{"compound": "C2H8Cl2N4S2Zn", "space_group": "P-1", "method": "mBJ", "calculated smallest direct gap [eV]": 5.177}
{"compound": "ZrCu2Ni2In", "space_group": "P-4m2", "system": "on the lattice of YCu2Ni2In", "method": "DFT (PBEsol)", "remark": "doubtful: the average over energy may be far from the value at the Fermi level itself, and can even change the other way", "density of states within about 0.4 eV of the Fermi level [states/eV per atom]": 0.665}
{"compound": "zinc-blende CdSe", "space_group": "F-43m", "system": "+0.75% uniaxial strain along [111]", "method": "r2SCAN meta-GGA", "volume [Å³ per atom]": 29.0, "observed": "unstrained CdSe (P63mc): volume 28.05 Å³/atom (diffraction)"}
{"compound": "CuPdSn6", "space_group": "R-3", "method": "SG4", "volume [Å³ per atom]": 23.1}